Compound, Space group, Theory, Remark, Calculated band gap [eV], experiment
Janus SnSeS, P3m1, HSE06, -, 1.62, "SnSeS (alloy, P-3m1): band gap 1.59 eV (nanostructure, diffuse reflectance)"
Co, Fm-3m, r2SCAN+rVV10, -, 0.00, "band gap 0 eV (A1, metallic, no gap)"
BiInO3, Pcca, HSE06, -, 2.57, -
RhBO3, R-3c, PBE0, -, 3.98, -
Y3IrO6, R-3, HSE06, -, 3.92, -
Y5AuTe4, I4/m, r2SCAN+rVV10, -, 0.00, -
Sb3TeS2, P-3m1, r2SCAN+D4, without spin-orbit coupling, 0.00, -
HgZnTeSe, R3m, HSE06 with spin-orbit coupling, -, 0.39, -
Na3VOS3, Pnma, HSE06, -, 2.86, -
CuGeSiP3, Cc, r2SCAN+rVV10, -, 0.40, -
La2Hf2O7 pyrochlore, -, LDA, -, 4.19, "La2Hf2O7 (pyrochlore, Fd-3m): optical gap 5.55 eV (film, indirect, annealed at 950 C, transmittance Tauc plot)"
Ba2NdSbO6, R-3, HSE06, 4f levels left out, 5.83, -
Ca3Ta6O11, P-3m1, r2SCAN+rVV10, -, 0.83, -
Ti8Al4CN3, P-3m1, r2SCAN+rVV10, -, 0.00, -
Ti3Sn2O10, P1, TASK, -, 2.74, -
KLaI4, P2/m, HSE06, -, 3.59, -
Sc2Ge2O7, P2_1/c, HSE06, -, 5.74, -
YIn3N4, Cm, evGW0, -, 1.32, -
B2 NiSi, Pm-3m, r2SCAN, -, 0.00, "NiSi (Pnma): band gap 0 eV (a metal, no gap)"
Ca2Mn3O8, C2/m, HSE06, -, 3.49, -
ZrTi2Bi, P4_2/mmc, r2SCAN, -, 0.00, -
Rb2Cu2SnTe4, Ibam, r2SCAN, -, 0.68, -
rhodplumsite (Rh3Pb2S2), -, r2SCAN+rVV10, -, 0.00, -
Ho5Tl2Sb2, Cmce, PBEsol, 4f levels left out, 0.00, -